Task: estimate the r2SCAN result for CaPt5 (space group P6/mmm) (remark: metallic, and in good metals electrons carry most of the heat).
Answer: electronic heat conductivity λ_e at 300 K by the Wiedemann–Franz–Lorenz law 42 W/m-K, bulk-to-shear modulus ratio 2.37, v_l 4.33 km s⁻¹, transverse sound velocity 2.25 km s⁻¹, average elastic wave velocity v_m 2.52 km s⁻¹, characteristic Debye temperature Θ 285 K and κ_ph,min 0.71 W/m-K

Q: What does r2SCAN give for Al2CuHf (space group P4/mmm) (remark: metallic, and in good metals electrons carry most of the heat)?
A: The electronic heat conductivity λ_e at 300 K by the Wiedemann–Franz–Lorenz law is 64 W/m-K, the bulk-to-shear modulus ratio is 1.51, the v_l is 5.49 km s⁻¹, the transverse sound velocity is 3.26 km s⁻¹, the average elastic wave velocity v_m is 3.61 km s⁻¹, the characteristic Debye temperature Θ is 428 K and the κ_ph,min is 1.1 W/m-K.

Task: estimate the r2SCAN result for TiP-type HfP (space group P63/mmc) (remark: metallic, and in good metals electrons carry most of the heat).
Answer: electronic heat conductivity λ_e at 300 K by the Wiedemann–Franz–Lorenz law 26 W/m-K, bulk-to-shear modulus ratio 1.69, v_l 5.31 km s⁻¹, transverse sound velocity 3.06 km s⁻¹, average elastic wave velocity v_m 3.39 km s⁻¹, characteristic Debye temperature Θ 386 K and κ_ph,min 0.93 W/m-K

Q: What does r2SCAN give for Pd5Sr (space group P6/mmm) (remark: metallic, and in good metals electrons carry most of the heat)?
A: The electronic heat conductivity λ_e at 300 K by the Wiedemann–Franz–Lorenz law is 36 W/m-K, the bulk-to-shear modulus ratio is 2.47, the v_l is 4.49 km s⁻¹, the transverse sound velocity is 2.30 km s⁻¹, the average elastic wave velocity v_m is 2.58 km s⁻¹, the characteristic Debye temperature Θ is 290 K and the κ_ph,min is 0.72 W/m-K.

Q: What does r2SCAN give for Co2MnSi (space group P4/mmm) (remark: metallic, and in good metals electrons carry most of the heat)?
A: The electronic thermal conductivity at 300 K from the Wiedemann–Franz law (PBEsol) is 100 W/m-K, the bulk-to-shear modulus ratio is 1.84, the v_l is 7.25 km s⁻¹, the transverse sound velocity is 4.07 km s⁻¹, the average elastic wave velocity v_m is 4.53 km s⁻¹, the characteristic Debye temperature Θ is 607 K and the κ_ph,min is 1.7 W/m-K.
In the lab, Co2MnSi (Fm-3m) shows a Debye temperature of 520 K (calorimetric, low-temperature specific heat).

Task: estimate the r2SCAN result for Cu4P2Y (space group P42/mnm) (remark: metallic, and in good metals electrons carry most of the heat).
Answer: electronic heat conductivity λ_e at 300 K by the Wiedemann–Franz–Lorenz law 43 W/m-K, bulk-to-shear modulus ratio 2.16, v_l 5.59 km s⁻¹, transverse sound velocity 2.99 km s⁻¹, average elastic wave velocity v_m 3.34 km s⁻¹, characteristic Debye temperature Θ 413 K and κ_ph,min 1.1 W/m-K

Task: estimate the r2SCAN result for Mo3Nb4Ru (space group Pmmm) (remark: metallic, and in good metals electrons carry most of the heat).
Answer: electronic heat conductivity λ_e at 300 K by the Wiedemann–Franz–Lorenz law 84 W/m-K, bulk-to-shear modulus ratio 2.45, v_l 6.10 km s⁻¹, transverse sound velocity 3.14 km s⁻¹, average elastic wave velocity v_m 3.51 km s⁻¹, characteristic Debye temperature Θ 411 K and κ_ph,min 1.1 W/m-K

Q: What does r2SCAN give for Cu2LiP2Y (space group P-3m1) (remark: metallic, and in good metals electrons carry most of the heat)?
A: The electronic heat conductivity λ_e at 300 K by the Wiedemann–Franz–Lorenz law is 18 W/m-K, the bulk-to-shear modulus ratio is 1.52, the v_l is 5.79 km s⁻¹, the transverse sound velocity is 3.43 km s⁻¹, the average elastic wave velocity v_m is 3.80 km s⁻¹, the characteristic Debye temperature Θ is 459 K and the κ_ph,min is 1.2 W/m-K.

Task: estimate the r2SCAN result for TbPdGa (space group Pnma) (remark: metallic, and in good metals electrons carry most of the heat).
Answer: electronic heat conductivity λ_e at 300 K by the Wiedemann–Franz–Lorenz law 15 W/m-K, bulk-to-shear modulus ratio 4.07, v_l 3.81 km s⁻¹, transverse sound velocity 1.64 km s⁻¹, average elastic wave velocity v_m 1.85 km s⁻¹, characteristic Debye temperature Θ 204 K and κ_ph,min 0.54 W/m-K

Task: estimate the r2SCAN result for FeB-type NiY (remark: metallic, and in good metals electrons carry most of the heat).
Answer: electronic heat conductivity λ_e at 300 K by the Wiedemann–Franz–Lorenz law 21 W/m-K, bulk-to-shear modulus ratio 3.52, v_l 4.31 km s⁻¹, transverse sound velocity 1.96 km s⁻¹, average elastic wave velocity v_m 2.20 km s⁻¹, characteristic Debye temperature Θ 241 K and κ_ph,min 0.62 W/m-K

Q: What does r2SCAN give for YRh4Ge2 (space group Pnma) (remark: metallic, and in good metals electrons carry most of the heat)?
A: The electronic thermal conductivity at 300 K from the Wiedemann–Franz law (PBEsol) is 9.8 W/m-K, the bulk-to-shear modulus ratio is 2.84, the v_l is 5.23 km s⁻¹, the transverse sound velocity is 2.56 km s⁻¹, the average elastic wave velocity v_m is 2.88 km s⁻¹, the characteristic Debye temperature Θ is 343 K and the κ_ph,min is 0.93 W/m-K.

Task: estimate the r2SCAN result for In2NbTi (space group P4/mmm) (remark: metallic, and in good metals electrons carry most of the heat).
Answer: electronic heat conductivity λ_e at 300 K by the Wiedemann–Franz–Lorenz law 46 W/m-K, bulk-to-shear modulus ratio 1.88, v_l 4.80 km s⁻¹, transverse sound velocity 2.68 km s⁻¹, average elastic wave velocity v_m 2.98 km s⁻¹, characteristic Debye temperature Θ 331 K and κ_ph,min 0.79 W/m-K